lammerite-β (Cu3(AsO4)2) (P21/c): calculated and measured properties

Volume. Measurements give 11.89 Å³/atom (diffraction). Calculations give 11.9 Å³/atom with r2SCAN and 11.92 Å³/atom with r²SCAN+U.